Simulation summary

AuO4Sb in C2/c was studied in MACE-MPA-0+D3(BJ) (machine-learned potential), where its VRH shear modulus G equals 19.02 GPa, its isotropic Young's modulus in the Voigt–Reuss–Hill (VRH) scheme equals 48.54 GPa, its maximum phonon frequency at Γ (simulation cell) equals 620.5 cm⁻¹, its Poisson's ratio νH in the Hill approximation equals 0.276, its longitudinal sound velocity vl (polycrystalline) equals 3.134 km s⁻¹ and its shear sound speed (polycrystalline) equals 1.743 km s⁻¹.
A (0001) film of Si3N4 (about 7 Å thick) was studied in DFT-LDA, where its electron affinity χ equals 4.08 eV.
In experiments on bulk AlN (2H, P63mc), the band gap is 6.2 eV (direct). The (11-20) facet of AlN (4.7 Å film) was studied in HSE06@PBE, where its calculated min. direct gap equals 3.237 eV.
Within GGA-PBEsol, the neutral La vacancy in hexagonal La2O2S in P-3m1 (30-atom cell, from the pure elements) is found to have an E_f of 12.41 eV.
Sr2OS in R-3m was studied in GGA-PBE, where its mean atomic volume equals 22.4 Å^3/atom.
Ge2N8Si3Zr in Pm was studied in GGA-PBE, where its harmonic average of the effective mass of holes over crystal directions equals 1.259 m0.
AlCo2Ni in I4/mmm was studied in GGA-PBEsol, where its N(E) within ~0.4 eV of EF equals 1.189 states/eV per atom, its spin polarisation of the electronic states near the Fermi level equals -53.42 % and its maximum local spin moment equals 1.110 μ_B.
Within revTPSS, CN6SiZr8 in C2/m (remark: doubtful: it includes the strain energy of another functional's geometry) is found to have a formation energy from the elements of -1.38 eV per atom.
Within GGA-PBEsol, CuPt-ordered AsIn2Sb is found to have a formation energy from the elements of -0.11 eV per atom.
When Nb6Sn6Y (P6/mmm) is measured, a = 5.75, c = 9.5 Å (293 K, diffraction). Within r2SCAN meta-GGA, Nb6Sn6Y in P6/mmm is found to have an a of 5.784 Å, a length of lattice vector c of 9.577 Å, a calculated density of 8.132 g/cm³, an average nearest-neighbour interatomic distance of 2.935 Å and an average distance from Nb to its 10 nearest neighbors of 2.922 Å.
A nanosheet of NbSe2 in P63/mmc (1 layer) was studied in PBE+D3(BJ), where its average nearest-neighbour interatomic distance equals 2.599 Å, its out-of-plane distance between the outermost atoms equals 3.369 Å and its a equals 3.428 Å.
The (001) facet of C11b NbSi2 in I4/mmm (12.3 Å film) was studied in GGA-PBEsol, where its N(E) within ~0.2 eV of EF equals 0.359 states/eV per atom.
Within optB88-vdW, the (100) surface of Co2GeSi in P21 (8.9 Å film) (remark: doubtful: it includes the strain energy of another functional's geometry) is found to have a γ_surf of 1.47 J/m².
Within GGA-PBEsol, N at the O position (next to 2 Ru and 1 W) in O4RuW in P-421m (1 in 16) is found to have an energy of substitution of 1.90 eV.
Within GGA-PBE, In4Al3GaSe12 in R3 is found to have an a of 6.757 Å and a length of lattice vector c of 36.22 Å.
The neutral Fe vacancy in B2 CoFe (32-atom cell) was studied in GGA-PBEsol, where its N(E) within ~0.4 eV of EF equals 0.633 states/eV per atom, its spin polarisation of the electronic states near the Fermi level equals -49.21 %, its total spin magnetic moment of the cell equals 68.94 μ_B and its maximum local spin moment equals 2.779 μ_B.
Within PET-OMat-S (machine-learned potential), Hg at the In position (site 1 of 2) in In2Se4Zn in I-4 (1 in 10) is found to have an energy of substitution of 1.54 eV.
Within GGA-PBE, Co4Fe3Ni5 in Pmmm is found to have a N(E) within ~0.4 eV of EF of 0.867 states/eV per atom, a spin polarisation of the electronic states near the Fermi level of -53.62 % and a maximum local spin moment of 2.781 μ_B.
A neutral Li interstitial in rocksalt SnTe (32-atom cell, Sn-rich) was studied in MACE-MPA-0 (machine-learned potential), where its E_f equals -0.70 eV.
Within PET-MAD-S 1.6 (machine-learned potential), the (11-20) facet of AsGa2N in R3m (5.4 Å film) is found to have a γ_surf of 0.50 J/m².
The neutral Cd vacancy in CaCd3 in Pm-3m (32-atom cell, Cd-rich) was studied in r2SCAN meta-GGA, where its E_f equals 0.53 eV.
Within DFT-LDA, a sheet of Ga2TeSe in Cm (4 layers) (remark: doubtful) is found to have an electron affinity χ of 4.94 eV.
Ag at the Cd position in CdS2Zn in P-4m2 (1 in 8) was studied in PET-OMAD-S (machine-learned potential), where its energy of substitution equals 1.60 eV.
Within DFT-LDA, a neutral O self-interstitial in Nb2O3PdS3 in Cm (27-atom cell) is found to have a N(E) within ~0.4 eV of EF of 0.129 states/eV per atom.
Within r2SCAN meta-GGA, Al at the Ge position (site 3 of 6) in Ge6Si in C2/m (1 in 36) is found to have a calculated E_gap (HOMO-LUMO) of 0.000 eV.
The neutral B vacancy in B6Eu in Pm-3m (28-atom cell) was studied in r2SCAN+D4 (remark: doubtful), where its N(E) within ~0.4 eV of EF equals 0.398 states/eV per atom and its spin polarisation of the electronic states near the Fermi level equals 68.01 %.
Within MACE-MPA-0 (machine-learned potential), the (11-20) surface of NaBiS2 in R-3m (4.0 Å film) is found to have a γ_surf of 0.27 J/m².
The (11-20) facet of AsBeGeP in R3m (9.5 Å film) was studied in DFT-LDA (remark: doubtful: it includes the strain energy of another functional's geometry), where its γ_surf equals 1.00 J/m².
Within r2SCAN meta-GGA, NbO8TaY2 in P2 is found to have a formation energy from the elements of -3.56 eV per atom.
Within GGA-PBEsol, AgBaGeLiSe4 in I-4 is found to have a harmonic average of the effective mass of holes over crystal directions of 0.560 m0, a VRH shear modulus G of 16.46 GPa, an isotropic Young's modulus in the Voigt–Reuss–Hill (VRH) scheme of 43.30 GPa, a maximum phonon frequency at Γ (simulation cell) of 320.0 cm⁻¹, a ΔH_mix relative to BaAg2GeSe4 (I222) and BaLi2GeSe4 (I222) of 3.204 meV atom⁻¹ and a Poisson's ratio νH in the Hill approximation of 0.316.
The (11-20) facet of HgKSb in P63/mmc (9.6 Å film) was studied in GGA-PBE, where its electron affinity χ equals 3.10 eV.
Within GGA-PBE, neutral Ga on the P site in AsGa4P3 in R-3m (32-atom cell) is found to have a mean radial displacement of the defect's first coordination shell (positive outward) of 0.102 Å and a maximum atomic displacement in the host lattice of 0.113 Å.